DFT results

Formula & Space group & Case & Theory & Atomic volume [Å³ per atom] & observed \\
\hline
SiGe7 & P-43m, cubic & - & PET-OMAD-S (machine-learned potential) & 22.4 & - \\
Li8SeO3 & Pm-3m, cubic & - & DFT (PBE) & 10.6 & - \\
B2AsSb & P-4m2, tetragonal & (001) plane strained biaxially by +1.2% & PBE+D4 & 15.9 & - \\
LaNiO3 & R-3c & - & DFT (PBEsol) & 10.9 & volume 11.25 Å³/atom (diffraction) \\